Cd (R-3m) by PET-MAD-S 1.6 (machine-learned potential) -> cell volume per atom 22.0 Å³/atom [observed: Cd (P63/mmc): volume = 21.59 Å³/atom (diffraction)]